Calculated properties

vdW-DF-C09 run on RbBr, (001) film, about 10 Å thick finished: ionization potential = 5.53 eV
HSEsol run on beta-TaNO (P21/c, #14), (001) face, film 5.1 angstroms in thickness finished: ionization potential = 7.70 eV
HSEsol run on MoO3-II (P21/m), sheet, 2 layers finished: ionization potential = 9.62 eV [observed: MoO3 (Pnma): ionisation energy = 9.5 eV]
DFT (r2SCAN) run on orthorhombic TaVO5 (Pmn21, #31), (100) face, film 5.6 angstroms in thickness finished: ionization potential = 6.66 eV
PBE+D3 run on zinc-blende InP (F-43m), (110) surface, 6.2 Å film finished: ionization potential = 5.11 eV [observed: ionisation energy = 5.69 eV ((110) face, photoelectric threshold)]
DFT-PBEsol run on InGaN2, (11-20) film, about 8 Å thick (on the ordered crystal's own axes), with Sc for the outermost In finished: ionization potential = 4.11 eV
DFT (r2SCAN) run on MoTe2, neutral vacancy on the Te sublattice in a sheet, 36-site supercell (remark: doubtful) finished: ionization potential = 5.03 eV
r2SCAN+rVV10 run on α-quartz GeO2, (0001) face, film 7.7 angstroms in thickness finished: ionization potential = 8.66 eV
DFT-PBEsol run on trigonal Al3NPAs (P3m1, #156), (11-20) face, film 3.7 angstroms in thickness finished: ionization potential = 5.58 eV
HSE06@PBE run on monoclinic AlGaO3 (C2/m), (100) surface, 10.4 Å film finished: ionization potential = 8.11 eV
DFT-PBEsol run on trigonal InGa3As2Sb2 (P3m1, #156), (11-20) face, film 10.7 angstroms in thickness finished: ionization potential = 4.65 eV
hybrid DFT (HSE06) run on PbSbO2Cl (Cmcm), (100) surface, 11.4 Å film finished: ionization potential = 6.76 eV
DFT-PBEsol run on rhombohedral Cd2PCl (R3m, #160), (11-20) face, film 6.5 angstroms in thickness finished: ionization potential = 5.49 eV
rev-vdW-DF2 run on monoclinic SnGeSb4Te8 (P2/m, #10), nanosheet, layer count 1 finished: ionization potential = 4.96 eV
DFT-PBE run on zinc blende InN, (110) face, film 7.1 angstroms in thickness finished: ionization potential = 5.26 eV
HSE06@PBE run on SnPb3O4 (I4mm), sheet, 2 layers (remark: doubtful) finished: ionization potential = 4.18 eV
DFT (r2SCAN) run on orthorhombic ScIn2N3 (Cmc21, #36), (100) face, film 10.7 angstroms in thickness finished: ionization potential = 5.60 eV
HSE06@PBE run on wurtzite ZnS, (11-20) face, film 3.8 angstroms in thickness finished: ionization potential = 7.18 eV [observed: ZnS (phase not stated): ionisation energy = 7.5 eV]
DFT-PBE run on wurtzite SiC, (10-10) face, H-capped slab of thickness 21.4 Å finished: ionization potential = 4.92 eV
r2SCAN+D3(BJ) run on monoclinic In4Se3S (Cm, #8), nanosheet, layer count 1 (remark: doubtful) finished: ionization potential = 6.29 eV
LAK run on rock salt BaO (Fm-3m, #225), (001) face, film 11.2 angstroms in thickness finished: ionization potential = 3.24 eV [observed: BaO (Fm-3m): ionisation energy = 5 eV (photoemission threshold)]
hybrid DFT (HSE06) run on HfSSe (P3m1), sheet, 2 layers (remark: doubtful) finished: ionization potential = 6.24 eV
DFT-PBEsol run on anticotunnite Na2S, (010) face, film 4.3 angstroms in thickness finished: ionization potential = 3.22 eV
DFT-PBE run on B3 ZnO, (110) face, film 9.8 angstroms in thickness finished: ionization potential = 5.99 eV [observed: ZnO (P63mc): ionisation energy = 7.92 eV]
DFT-PBE run on CdMgCl4, sheet finished: ionization potential = 7.96 eV
DFT-PBE run on galena (PbS), (001) face, film 9.0 angstroms in thickness finished: ionization potential = 4.47 eV [observed: PbS (Fm-3m): ionisation energy = 5 eV (photoemission threshold)]
hybrid DFT (HSE06) run on tiemannite (HgSe), (110) face, film 13.1 angstroms in thickness finished: ionization potential = 5.71 eV [observed: HgSe (F-43m): ionisation energy = 5.8 eV (photoelectric threshold)]
DFT-PBE run on tetragonal NaS2 (I-42d, #122), (110) face, film 6.9 angstroms in thickness finished: ionization potential = 5.34 eV
DFT (LDA) run on rhombohedral Al4C3, (11-20) face, film 8.3 angstroms in thickness finished: ionization potential = 4.87 eV
r2SCAN+rVV10 run on monoclinic Sb4Se3Te3 (Cm, #8), nanosheet, layer count 1 (remark: doubtful) finished: ionization potential = 5.60 eV
DFT-PBE run on B1 KF, (001) face, film 21.2 angstroms in thickness finished: ionization potential = 5.74 eV [observed: KF (Fm-3m): ionisation energy = 10.44 eV (photoelectric threshold)]
DFT-PBEsol run on SnSi3H, nanosheet, Cl substituted for the outermost H atoms finished: ionization potential = 5.81 eV